Computed values

Crystal  Space group  System  Theory  Result  experiment
hexagonal CsC$_9$  P6$_3$/mmc, no. 194  -  r2SCAN  mean atomic volume 14.2 Å^3/atom  -
hexagonal Ti$_2$Re$_3$Al  P6$_3$/mmc, no. 194  (10-12) surface  r2SCAN  surface energy γ 2.81 J/m^2  -
tetragonal Sr$_3$AlHO$_4$  I4/mcm, no. 140  -  r²SCAN+rVV10  formation enthalpy -2.82 eV/atom  -
clinopyroxene MgGeO$_3$  -  -  HSE06  calculated band gap E$_g$ 4.55 eV  MgGeO3 (Pbca): optical gap 5.68 eV (polycrystal, 295 K, diffuse reflectance)